crystal & symmetry & case & theory & remark & result & observed \\
\hline
Si2CGe & Pmc2_1 & (110) slab, film thickness 9.0 Å & PBE+D3 & doubtful: it includes the strain energy of another functional's geometry & specific surface energy 0.9 J/m² & - \\
WNbS3Se & C2/m & free-standing 2D crystal, 1-layer-thick film & PBE+D3(BJ) & - & density of states within about 0.2 eV of the Fermi energy 0.565 states/eV per atom & - \\
intermetallic NiAgCu2 & P2_1/m & (010) slab, film thickness 5.3 Å & GGA-PBE & - & work function φ 4.0 eV & - \\
MgCdSSe & P3m1 & (11-20) surface, 10.4 Å film & MS2 & - & E_vac − E_CBM 3.7 eV & - \\
orthorhombic lanthanum tantalate & - & (010) slab, film thickness 7.5 Å & GGA-PBE & - & E_vac − E_CBM 3.1 eV & - \\
BaAl4 & I4/mmm & (100) surface, 6.8 Å film & GGA-PBE & - & density of states within about 0.2 eV of the Fermi energy 0.637 states/eV per atom & - \\
ordered Cd0.25Zn0.75O & Pm & - & mBJ & - & reciprocal of the direction-averaged inverse hole effective mass 0.982 m₀ & - \\
zinc-blende CdTe & F-43m & Bi substituting for Te, 1 in 16 & GGA-PBEsol & - & theoretical width of the largest electronic gap close to E_F 0.409 eV; theoretical HOMO-LUMO gap 0.000 eV & undoped CdTe (β, F-43m): band gap 1.44 eV (300 K) \\
MoSeTe & P-6m2 & P_{Se} center, 1 out of 8 & PBE+D3(BJ) & - & energy of substitution 1.0 eV & - \\
Fe2Co4Ni & C2/m & (100) surface, 5.0 Å film & GGA-PBEsol & - & magnetization M 1.8 Bohr magnetons per atom & - \\
silver indium sulfide & Pna2_1 & (110) slab, film thickness 10.6 Å & HSE06@PBE & - & VBM depth below vacuum 6.6 eV & - \\
cubic niobium nitride & - & - & r²SCAN & - & volume 11 Å3/atom & volume 10.57 Å³/atom (diffraction) \\